Computed values

rVV10 predicts that β-MgCl<sub>2</sub> has a volume per atom of 22 A^3/atom. In experiments on it, the volume is 22.68 Å³/atom (diffraction).
PBEsol predicts that intermetallic NbMoNi<sub>4</sub>Al<sub>2</sub> in P4/mmm has a volume per atom of 13 A^3/atom.
PBEsol gives gallium telluride (Ga<sub>7</sub>Te<sub>10</sub>) in R32 (-1.2% strain applied along the [1-100] axis) a volume per atom of 30 A^3/atom. When unstrained Ga7Te10 (R32) is measured, the volume is 31.10 Å³/atom (diffraction).
PBEsol predicts that intermetallic Zn<sub>7</sub>Mg in P-6m2 has a volume per atom of 15 A^3/atom.
r2SCAN predicts that Bi2WO6 in Cmce (+2% uniaxial strain along [001]) has a volume per atom of 14 A^3/atom. Experimentally, unstrained Bi2WO6 (Pca21) has a volume of 13.53 Å³/atom (296 K, diffraction).
PBE gives Ta2Si3C5 in P3m1 (+0.75% uniaxial strain along [0001]) a volume per atom of 12 A^3/atom.
PBEsol predicts that intermetallic CuIn<sub>2</sub> in Amm2 (0.5 GPa) has a volume per atom of 21 A^3/atom.
CHGNet 0.3.0+D3(BJ) (machine-learned potential) gives Cd2MnS3 in Imm2 (+1.5% uniaxial strain along [010]) a volume per atom of 24 A^3/atom.
r2SCAN predicts that SnSi3C2Ge2 in Pm (-1.6% biaxial strain in the (010) plane) has a volume per atom of 16 A^3/atom.
SevenNet-l3i5 (machine-learned potential) predicts that Sc5AlN6 in C2/m (-1% biaxial strain in the (001) plane) has a volume per atom of 11 A^3/atom.
PET-OMAD-S+D3(BJ) (machine-learned potential) predicts that barium zirconium lead oxide (Ba<sub>2</sub>ZrPbO<sub>6</sub>) in P4/mmm ((001)-plane biaxial strain: -3%) has a volume per atom of 14 A^3/atom.
SevenNet-0 (machine-learned potential) predicts that YScO3 in R32 has a volume per atom of 13 A^3/atom.
optB88-vdW gives LiCuF2 in P4/mmm (remark: doubtful: it relaxed to a cell whose proportions differ from the given one's by over 8%) a volume per atom of 11 A^3/atom.
LDA predicts that scandium indium gallium oxide (ScIn<sub>2</sub>GaO<sub>6</sub>) in R3 has a volume per atom of 11 A^3/atom.
PBE predicts that Cd3ZnSe2Te2 in Cm has a volume per atom of 31 A^3/atom.
PBE gives TaSiC<sub>2</sub> in P6<sub>3</sub>mc a volume per atom of 12 A^3/atom.
PBE gives γ-Y<sub>2</sub>Si<sub>2</sub>O<sub>7</sub> in P2<sub>1</sub>/c a volume per atom of 13 A^3/atom. Experiment gives Y2Si2O7 (C2/m) a volume of 12.91 Å³/atom (100 K, diffraction).
PBEsol gives Pt<sub>2</sub>Ru<sub>2</sub>GeSi<sub>3</sub> in Pm ((001)-plane biaxial strain: +3%) a volume per atom of 15 A^3/atom.
PBE predicts that strontium manganese oxide (Sr<sub>2</sub>MnO<sub>4</sub>) in I4/mmm ((001)-plane biaxial strain: +0.8%) has a volume per atom of 13 A^3/atom. Experimentally, unstrained Sr2MnO4 (I4/mmm) has a volume of 12.80 Å³/atom (diffraction).
PBEsol gives rock-salt KF a volume per atom of 19 A^3/atom. In experiments on KF (Fm-3m), the volume is 19.11 Å³/atom (diffraction).
PW91 predicts that rock-salt AlN (3 GPa) has a volume per atom of 8 A^3/atom. When AlN (P63mc) at ambient pressure is measured, the volume is 10.43 Å³/atom (diffraction).
PET-OMAD-S (machine-learned potential) gives Nb3AsP2 in C2 (+0.8% biaxial strain in the (001) plane) a volume per atom of 16 A^3/atom.
LDA gives LaNdH6 in R-3m (-0.75% biaxial strain in the (0001) plane) a volume per atom of 10 A^3/atom.
PBE predicts that barium lead tin oxide (BaPbSn<sub>2</sub>O<sub>6</sub>) in Amm2 ((001)-plane biaxial strain: +1%) has a volume per atom of 15 A^3/atom.